Ba$_{3}$P (No. 193), at 4 GPa / PBEsol / calculated electronic band gap 0.00 eV
SnSe, atomically thin sheet, +4.8% in-plane biaxial strain / LDA (VWN) / calculated electronic band gap 1.25 eV
rock-salt RbCl (No. 225) / GW (G0W0 from PBE) / calculated electronic band gap 7.91 eV; vs measured: band gap 8.2 eV (NaCl type)
LaCuOSe (P4/nmm), -1.5% biaxial strain in the (110) plane / LDA / calculated electronic band gap 1.40 eV; vs measured: unstrained LaCuOSe (ZrCuSiAs type, P4/nmm): band gap 2.8 eV
LuAgNb$_{4}$O$_{12}$ (No. 2) / vdW-DF-C09 / calculated electronic band gap 2.28 eV
CdGeAs2 (R3m), at 12 GPa / PBEsol / calculated electronic band gap 0.00 eV; vs measured: CdGeAs2 (I-42d) at ambient pressure: band gap 0.53 eV
ordered Zn$_{0.5}$Cd$_{0.5}$Se (No. 156), (0001) in-plane biaxial strain of +1.2% / HSE06 / calculated electronic band gap 1.68 eV; vs measured: unstrained Zn0.5Cd0.5Se (alloy, F-43m): band gap 2.1 eV (experimental value quoted from Adachi's 2009 compilation)
GaAl$_{2}$P$_{2}$As (No. 44) / HSE06@PBE / calculated electronic band gap 2.11 eV
LaLuAl$_{2}$O$_{6}$ (No. 225) / HSE06@PBE / calculated electronic band gap 5.01 eV
W$_{3}$MoS$_{7}$Se (No. 156), (0001) in-plane biaxial strain of +2% / optB88-vdW (remark: doubtful: the gap is so narrow that the bands may be crossed or inverted) / calculated electronic band gap 0.10 eV
ZrTi$_{2}$N$_{3}$ (No. 71), (010) in-plane biaxial strain of +1% / PBEsol / calculated electronic band gap 0.00 eV
SnMgO$_{2}$ (No. 99) / HSE06@PBE / calculated electronic band gap 2.23 eV